Computed values

According to r2SCAN meta-GGA, B2 La1 O1 Rh2 in I4/mmm ([110]–[001] shear strain: +4.5%) has a wavenumber of the lowest-lying optical phonon at the Brillouin zone centre (negative if imaginary) of 112.0 cm^-1.
According to GGA-PBEsol, O3 Pb1 Zr1 in R$\bar{3}$ has a formation enthalpy of -2.49 eV atom⁻¹.
According to MACE-MPA-0 (machine-learned potential), CuCdAlS3 in Cm (-2% biaxial strain in the (001) plane) has an atomic volume of 20.7 A^3/atom.
According to HSE06 hybrid DFT, I3 Rb1 Zn1 in Cmc2$_{1}$ has a calculated density of 3.672 g/cm³, a mean nearest-neighbour (NN) spacing of 2.837 Å, a lattice parameter a of 8.398 Å, a unit cell dimension b of 16.60 Å, a c-axis length of 6.897 Å and a mean nearest-neighbour (NN) distance of rubidium for a coordination number of 11 of 4.286 Å.
According to r2SCAN meta-GGA, NaAg4Br5 in I4/mmm (+1.6% biaxial strain in the (001) plane) has a wavenumber of the lowest-lying optical phonon at the Brillouin zone centre (negative if imaginary) of 20.91 cm^-1.
At the PET-MAD-S 1.6 (machine-learned potential) level, ZrNbAlC in P-6m2 shows an atomic volume of 15.8 A^3/atom.
At the vdW-DF-C09 level, SnGeSTe in R3m (remark: doubtful: it includes the strain energy of another functional's geometry) shows a formation enthalpy of -0.38 eV atom⁻¹.
According to LAK, I4 K1 Rb2 Tl1 in P2/m (-1.2% [100] uniaxial strain) has a calculated E$_{g}$^dir of 3.900 eV.
According to PET-MAD-S 1.6 (machine-learned potential), Al1 B1 Cu2 Se4 in I$\bar{4}$ (+3% [001] uniaxial strain) has an atomic volume of 19.4 A^3/atom.
At the GGA-PBEsol level, Li5 O5 Ta1 in C2/m shows a formation enthalpy of -2.39 eV atom⁻¹.
According to GGA-PBEsol, N6 Ti1 Zn3 Zr2 in P31m has a calculated VBM–CBM gap of 1.73 eV.
According to r2SCAN+D3(BJ), Hf3PtSe8 in P-3m1 has a formation enthalpy of -1.27 eV atom⁻¹.
At the SevenNet-l3i5 (machine-learned potential) level, HfZrTi2Nb2N6 in Amm2 shows a formation enthalpy of -1.47 eV atom⁻¹.
According to PET-OMAD-S+D3(BJ) (machine-learned potential), CuAlTe2 in Pm (at 2 GPa) has a wavenumber of the lowest-lying optical phonon at the Brillouin zone centre (negative if imaginary) of 42.10 cm^-1.
According to HSE06 hybrid DFT, Ga2 In1 N2 Sb1 in Cm has a calculated VBM–CBM gap of 0.00 eV.
According to r2SCAN meta-GGA, Al5 Cu2 Ga1 La2 in Amm2 has a DOS within ~0.4 eV of E$_{F}$ of 0.292 states/eV per atom, an isotropic shear modulus μ (Hill approximation) of 59.16 GPa, an E$_{VRH}$ of 144.7 GPa, a highest phonon frequency at q = 0 for the cell used in the calculation of 332.5 cm^-1, a mixing enthalpy with respect to I4mm LaCuGa$_{3}$ and I4mm LaCuAl$_{3}$ of -22.35 meV/atom and an isotropic Poisson ratio (VRH) of 0.223.
At the MACE-MPA-0 (machine-learned potential) level, Na2HgSiTe4 in I-42m shows an isotropic shear modulus μ (Hill approximation) of 5.56 GPa, an E$_{VRH}$ of 15.35 GPa, a single-crystal elastic constant C11 of 30.79 GPa, a single-crystal elastic constant C12 of 18.77 GPa, a single-crystal elastic constant C13 of 16.59 GPa and a single-crystal elastic constant C33 of 28.72 GPa.
According to HSE06 hybrid DFT, Al1 O4 Ta1 in C2/m (at the lattice parameters of GaTaO$_{4}$) has a calculated E$_{g}$^dir of 6.060 eV.
At the PET-OMat-S (machine-learned potential) level, Au6 Mg1 Pd1 in I4/mmm shows a single-crystal elastic constant C44 of 24.16 GPa, an isotropic Poisson ratio (VRH) of 0.416, a polycrystalline longitudinal elastic wave velocity v$_{l}$ of 3.131 km s⁻¹, an isotropic aggregate V$_{S}$ of 1.189 km s⁻¹ and a θ$_{D}$ from elastic constants of 154.7 K.
According to GGA-PBEsol, As4 Cu1 Hf2 in P$\bar{4}$m2 has a bulk modulus of 122 GPa.
At the mBEEF level, Mo1 Sn2 in I4/mcm shows a formation enthalpy of 0.01 eV atom⁻¹.
At the HSE06 hybrid DFT level, Al1 Au1 Te2 in R$\bar{3}$m shows a calculated VBM–CBM gap of 0.86 eV.
At the GGA-PBEsol level, Al1 Cd2 Li1 Se4 in I$\bar{4}$ shows an atomic volume of 25.2 A^3/atom.
According to GGA-PBEsol, In1 La1 Li2 O4 in P$\bar{3}$m1 has a direction-averaged optical dielectric constant of 3.869, a long-wavelength refractive index n$_{∞}$ averaged over polarisation directions of 1.967 and a Δn (n$_{e}$ − n$_{o}$) of -0.362.
At the SevenNet-0 (machine-learned potential) level, δ-WN in P$\bar{6}$m2 (biaxial ε$_{∥}$ = +2%, (10$\bar{1}$0) plane) shows an atomic volume of 10.6 A^3/atom. Measurements on unstrained WN (P-6m2) find a volume of 10.23 Å³/atom (diffraction).
According to r2SCAN+rVV10, Co1 Mn2 Ni1 in P4/mmm has a DOS within ~0.4 eV of E$_{F}$ of 0.479 states/eV per atom, a spin polarization near E$_{F}$ of 50.94 % and a maximum site-projected spin moment of 3.475 Bohr magnetons.
According to GGA-PBEsol, Ca1 Ga2 Ni1 Rh1 in I$\bar{4}$m2 has a wavenumber of the lowest-lying optical phonon at the Brillouin zone centre (negative if imaginary) of 109.2 cm^-1, a phonon-limited basal-plane resistivity at room temperature of 20.10 uOhm cm, a phonon contribution to the c-axis resistivity at room temperature of 12.35 uOhm cm, a λ of 0.301 and an electron mean free path at room temperature of 8.814 nm.
At the r2SCAN meta-GGA level, PNSe in P32 shows an atomic volume of 18.7 A^3/atom.
According to rVV10, Se3 Te5 Ti2 W2 in Pm has a ⟨d$_{NN}$⟩ (Ti site, 6-fold coordination) of 2.705 Å.
At the r2SCAN meta-GGA level, Cs1 F7 Lu1 Sc1 in Amm2 shows a calculated density of 5.084 g/cm³, a mean nearest-neighbour (NN) spacing of 2.193 Å, a lattice parameter a of 4.227 Å, a unit cell dimension b of 6.702 Å, a c-axis length of 11.20 Å and a mean nearest-neighbour (NN) distance of scandium for a coordination number of 7 of 2.107 Å.
According to GGA-PBEsol, Hf2 Sn3 W1 in R$\bar{3}$m has a single-crystal elastic constant C33 of 239.7 GPa, a single-crystal elastic constant C44 of 47.95 GPa, an isotropic Poisson ratio (VRH) of 0.398, a polycrystalline longitudinal elastic wave velocity v$_{l}$ of 3.670 km s⁻¹, an isotropic aggregate V$_{S}$ of 1.508 km s⁻¹ and a θ$_{D}$ from elastic constants of 183.1 K.
At the GW (G₀W₀@PBE) level, As1 Li6 Sb1 in P4/mmm ((1,1) superlattice) shows a calculated VBM–CBM gap of 1.46 eV.